{"compound": "Ta5Sn", "space_group": "Cmmm", "method": "MACE-MPA-0 (machine-learned potential)", "bulk modulus [GPa]": 210}
{"compound": "B1 ZnO", "method": "r2SCAN+D4", "remark": "without LO-TO splitting", "highest zone-center phonon frequency [cm-1]": 247, "experiment": "ZnO (P63mc): highest zone-centre phonon = 552 cm⁻¹ (the silent B1 mode, at 10 K, by inelastic neutron scattering, on a single crystal)"}
{"compound": "Pd2In3", "space_group": "P-3m1", "method": "HSE03", "density of states within about 0.2 eV of the Fermi level [states/eV per atom]": 0.246}
{"compound": "SrRuFeGe2", "space_group": "F222", "method": "DFT (LDA)", "net magnetic moment [μB/atom]": 0.4}
{"compound": "rocksalt TaO", "method": "hybrid DFT (HSE06)", "density of states within about 0.2 eV of the Fermi level [states/eV per atom]": 0.507, "mean Fermi velocity [10⁵ m/s]": 9.743}
{"compound": "CsTl2NbSe4", "space_group": "I-42m", "system": "keeping the RbTl2NbSe4 lattice", "method": "rMGGAC", "calculated band gap [eV]": 2.3}
{"compound": "SrGaSi", "space_group": "P-6m2", "method": "HISS+SOC", "volume [Å³/atom]": 24}
{"compound": "ordered Cs1.5Rb0.5CuP", "space_group": "Pm", "method": "vdW-DF2", "mean electron effective mass [m_e]": 0.27}